Simulation summary

compound & symmetry & system & method & result & experiment \\
\hline
Mg2P2Se6 & R-3 & - & r2SCAN+rVV10 & energy of formation -0.73 eV/atom & - \\
KAgO & No. 63 & - & r2SCAN meta-GGA & volume 20.8 Å³/atom & KAgO (I-4m2): volume 22.34 Å³/atom (diffraction) \\
RbSn & No. 134 & - & r2SCAN meta-GGA & net moment 0.00 μB/atom & - \\
Si2IBr4 & No. 2 & - & r2SCAN+D4 & volume 36.2 Å³/atom & - \\
Na2PbCl4 & P4/mmm & - & r2SCAN+rVV10 & calculated least direct gap 2.04 eV & - \\
Ti6Pd5As6 & No. 38 & - & r2SCAN meta-GGA & largest atomic moment 0.74 μB; magnetisation 0.00 T; size of the spin polarisation at Fermi level 0.0 %; lead of parallel spins over the best other order -27 meV per magnetic atom & - \\
ScMgIn & Cmmm & - & r2SCAN meta-GGA & bulk modulus 61 GPa & - \\
Ti3Bi & No. 63 & - & r2SCAN meta-GGA & net moment 0.00 μB/atom & - \\
spinel MnFe2O4 & Fd-3m & double counting: following, kelvin: 600 & PBEsol+DMFT at 600 K & magnetic ions' share of the states at the poorer edge of the gap by DMFT, taken as 0 if there is no gap or a wide band sets it 41 % & - \\
Li2Mn2OSe2 & No. 139 & - & r2SCAN+rVV10 & density 4.38 g/cm³; energy above competing phases 32 meV/atom; cohesive energy 4.03 eV/atom & - \\
MnInCl3 & No. 221 & - & r2SCAN+U+rVV10 & density 3.69 g/cm³; energy above competing phases 26 meV/atom & - \\
Ti2O3 & No. 71 & - & r2SCAN+U+rVV10 & net moment 0.00 μB/atom & - \\
Zr3B4Cl2 & No. 164 & - & DFT (PBE) & density 4.81 g/cm³; cohesive energy 6.41 eV/atom; states at Fermi level 0.15 per eV per atom & - \\
EuHF & Pnma & - & r2SCAN meta-GGA & density 6.44 g/cm³; energy above competing phases 22 meV/atom; cohesive energy 4.16 eV/atom & - \\
SrNb2O6 & No. 60 & - & r2SCAN meta-GGA & density 5.07 g/cm³; energy above competing phases 13 meV/atom; cohesive energy 6.64 eV/atom & SrNb2O6 (P21/c): density 5.174 g/cm³ (from XRD lattice parameters) \\
KNi2Ge2 & I4/mmm & - & r2SCAN meta-GGA & net moment 0.00 μB/atom & - \\
RbCd(NO2)3 & R3 & - & DFT (PBE) & net moment 0.00 μB/atom & - \\
RbCuF3 & No. 15 & - & r2SCAN meta-GGA & energy of formation -2.32 eV/atom & - \\
Ag2Cu2O3 & I41/amd & - & r2SCAN meta-GGA & density 7.03 g/cm³; energy above competing phases 3 meV/atom; cohesive energy 3.66 eV/atom & - \\
Na2GaH5 & No. 12 & - & DFT (PBE) & density 1.67 g/cm³; energy above competing phases 32 meV/atom; cohesive energy 2.11 eV/atom & - \\
LiFe4RuO8 & No. 12 & - & r2SCAN+U & volume 10.4 Å³/atom & - \\
K2OsTaO6 & No. 225 & - & r2SCAN meta-GGA & density 7.39 g/cm³; cohesive energy 5.68 eV/atom & - \\
FeTiO3 & No. 9 & - & r2SCAN+U & energy of formation -2.53 eV/atom & FeTiO3 (ilmenite, R-3): formation enthalpy -288.5 kcal/mol \\
Mn2IrPd & No. 123 & - & DFT (PBE) & energy of formation -0.17 eV/atom & - \\
V2FeB2 & No. 127 & - & r2SCAN meta-GGA & spin polarisation of a current along its best direction 0.0 %; largest altermagnetic splitting 0.23 eV; mean altermagnetic splitting 0.031 eV; lead of the best altermagnetic order over the best other 13.3 meV per magnetic atom & - \\
Zr2Sb & No. 139 & - & r2SCAN meta-GGA & energy of formation -0.74 eV/atom & - \\
Ba3Fe2TiO9 & No. 186 & - & r2SCAN meta-GGA & energy of formation -2.63 eV/atom & - \\
TiVO4 & Cmmm & - & r2SCAN+U & volume 10.2 Å³/atom & - \\
Au4Al & No. 198 & - & r2SCAN meta-GGA & density 15.93 g/cm³; energy above competing phases -12 meV/atom; cohesive energy 3.67 eV/atom; states at Fermi level 0.28 per eV per atom & Au4Al (cubic, P4132): density 16.2 g/cm³ \\
NH2S3Cl4 & No. 1 & - & r2SCAN+D4 & energy of formation -0.20 eV/atom & - \\
LiYSiO4 & No. 14 & - & r2SCAN meta-GGA & energy of formation -3.27 eV/atom & - \\
Sc6ZnSiO2 & No. 225 & - & HSE06 hybrid DFT & calculated band gap 0.00 eV & - \\